First-principles data

## ZnO (space group F-43m), +3% uniaxial strain along [001]
PBEsol+D3 results
V/N: 12 Å³ per atom
observed: unstrained ZnO (P63mc): volume 11.90 Å³/atom (293 K, diffraction)

## orthorhombic CNNbW (space group #51)
OFR2 results
V/N: 10 Å³ per atom

## cubic Ti-Ru compound Ti₃Ru (space group #225)
MACE-MPA-0 (machine-learned potential) results
V/N: 16 Å³ per atom

## monoclinic silver zinc aluminum sulfide (AgZnAlS₃) (space group #8)
vdW-DF3-opt1 results
V/N: 20 Å³ per atom